DFT results

[r2SCAN+rVV10] K2AgHgAsSe (P-3m1): shear modulus μ = 20 GPa, Young modulus = 50 GPa
[r²SCAN] MnIr2B (R3m): B0 = 246 GPa
[HSE06] cesium lithium copper fluoride Cs2LiCu3F12 (R-3m, #166): computed minimum vertical gap between the valence and conduction bands = 3.04 eV, calculated density = 4.34 g/cm^3, energy relative to competing phases = -28 meV atom⁻¹
[r2SCAN+rVV10] PdSb2 (palladium diantimonide) (Pnnm, #58): average volume per atom = 23.6 A^3/atom [lab value: PdSb2 (Pa-3): volume 22.45 Å³/atom (diffraction)]
[r²SCAN] AuGeN (R-3m, #166): calculated density = 10.76 g/cm^3, energy relative to competing phases = 127 meV atom⁻¹, cohesive energy per atom = 4.00 eV/atom
[r²SCAN] WRe (Fd-3m): calculated density = 20.03 g/cm^3, energy relative to competing phases = 121 meV atom⁻¹, cohesive energy per atom = 7.64 eV/atom, density of states at the Fermi energy = 0.66 per eV per atom
[r²SCAN] Ca8Co3MnGa4As4O12 (P-42m): heat of formation = -2.08 eV/atom
[r2SCAN+rVV10] ZrP2S6 (C2/m): average volume per atom = 24.6 A^3/atom
[r2SCAN+U] V3Si2O5(OH)4 (P31m, #157): shear modulus μ = 28 GPa, Young modulus = 73 GPa
[r²SCAN] Ca3Rh4Sn13 intermetallic (Pm-3n, #223): net magnetization = 0.00 Bohr magnetons per atom
[r2SCAN+rVV10] rubidium iron sulfide RbFe2S3 (Cmcm, #63): shear modulus μ = 15 GPa, Young modulus = 36 GPa
[r2SCAN+U] Cu4MgCo5O10 (Pm): highest magnetic moment on any atom = 2.32 Bohr magnetons, magnetization = 0.00 T, ferromagnetic stabilization energy relative to the lowest competing magnetic order = -123 meV per magnetic atom
[r²SCAN] nickel niobium nitride NiNb2N4 (C2/m, #12): heat of formation = -0.68 eV/atom
[Boltzmann equation in r2SCAN] vanadium technetium cobalt silicide V2TcCo3Si2 (Pn-3m, #224), temperature: 300: r2SCAN BTE mode-averaged phonon linewidth normalized by frequency at 300 K = 0.48 %, fraction of the phonon thermal conductivity carried by interband tunneling at 300 K (r2SCAN BTE) = 2.67 %
[r2SCAN+rVV10] IrTeF7 (C2, #5): net magnetization = 0.00 Bohr magnetons per atom
[r2SCAN+rVV10] TaTe4 (tantalum tetratelluride) (P4/nbm, #125): calculated density = 7.83 g/cm^3, cohesive energy per atom = 3.85 eV/atom, density of states at the Fermi energy = 0.448 per eV per atom
[r²SCAN] V4CrRh intermetallic (P63/mmc, #194) (remark: the magnetic order is undecided): highest magnetic moment on any atom = 0.36 Bohr magnetons, magnetization = 0.07 T, absolute spin polarisation at the Fermi level = 26 %
[r²SCAN] barium vanadium selenide Ba2V2Se5 (Cmcm, #63): heat of formation = -1.49 eV/atom
[r2SCAN+rVV10] SeO (P21): average volume per atom = 17.8 A^3/atom
[r2SCAN+U] NiTa2O6 (nickel tantalate) (R3, #146): calculated density = 7.94 g/cm^3
[r²SCAN] vanadium manganese silicide V3Mn2Si3 (P63/mcm, #193), element: N: avg. E_bind per interstitial N atom = 2.44 eV, volume expansion upon N insertion = 2.8 %, E_hull of the N-filled phase (that phase excluded from the hull) = 11 meV atom⁻¹, abs(ΔV)/number of N atoms inserted = 2.8 Å3
[r²SCAN] cobalt palladium copper germanide CoPd2CuGe2 (Pmn21, #31), (120) surface plane, spin polarisation off: work function φ = 4.84 eV
[HSE06] BiNbReO6 (Pna21): computed electronic band gap = 2.25 eV
[r²SCAN] NiPd5In2 intermetallic (P4/mmm, #123): shear modulus μ = 53 GPa, Young modulus = 143 GPa